Calculated properties

Crystal, Space group, Case, Theory, Result, measured
CaPbS2, I41/amd, -, vdW-DF-cx, formation energy from the elements -1.42 eV per atom, -
Fe2P-type Pt2Ge, -, -, DFT (r2SCAN), solar absorptance of a flat surface 44 %; −Re(ε)/Im(ε) at a wavelength of 633 nm 0.00; reflectance R at λ = 633 nm 59 %; light transmittance τ_v of a layer of thickness 10 nm under daylight illumination 16 %; variation of reflectance R with polarisation at 633 nm 8 points, -
BaCuGa3, I4mm, -, DFT (r2SCAN), crystallographic density D_x 6.40 g/cm³; energy relative to competing phases 46 meV/atom; cohesive energy E_c 3.28 eV per atom; D(E_F) 0.40 per eV per atom, -
PdHg, P4/nmm, -, DFT (r2SCAN), magnetic moment 0.00 μB per atom, -
NaGaH4, Cmcm, -, r2SCAN+rVV10, mean atomic volume 12.6 Å³ per atom, volume = 13.32 Å³/atom (diffraction)
Li2SnGeS4, I-42m, -, G0W0 with spin-orbit coupling, calculated electronic band gap 2.52 eV, -
TmAg2SbS4, P2, -, "r2SCAN, at 0 K, by one route", spontaneous electric polarisation (P_s) 35.6 μC cm⁻², -
Cs3AuSn4, Pmmn, temperature: 300, "Boltzmann equation in PET-MAD, on a structure that the potential relaxed and DFT didn't", "coherence (tunnelling) conductivity normalised to total κ_L at 300 K (BTE, MLIP force constants) 16 %; relative contribution of four-phonon processes to the scattering of heat-carrying modes at 300 K, from the Boltzmann transport equation with a machine-learned potential 16 %; phonon mean free path at 50% cumulative lattice thermal conductivity at 300 K (BTE, machine-learning potential) 11.8 nm", -
ScS, P-6m2, -, DFT (r2SCAN), largest atomic magnetic moment 0.43 Bohr magnetons; magnetic polarization J 0.28 T; magnitude of the spin polarisation P at the Fermi energy 14 %; min(E_non-FM) − E_FM 41 meV per magnetic atom, -
BaIBr, R3m, -, r2SCAN+rVV10, formation energy from the elements -2.10 eV per atom, -
Li5Al6F4, P-3m1, -, r2SCAN+rVV10, mean atomic volume 11.7 Å³ per atom, -
K2AcNb2O7, I4/mmm, -, DFT (r2SCAN), crystallographic density D_x 5.65 g/cm³; energy relative to competing phases -42 meV/atom; cohesive energy E_c 6.12 eV per atom; D(E_F) 0.09 per eV per atom, -
BaLaPt4Ge4, Pm, -, DFT (r2SCAN), magnetic moment 0.00 μB per atom, -
KGaSnO4, Pmmn, -, DFT (r2SCAN), mean atomic volume 14.8 Å³ per atom, -
NaLiY2F8, Cmcm, -, r2SCAN+rVV10, mean atomic volume 12.5 Å³ per atom, "volume = 12.46 Å³/atom (293 K, diffraction)"
NbBeH, Cmcm, -, DFT (r2SCAN), mean atomic volume 9.3 Å³ per atom, -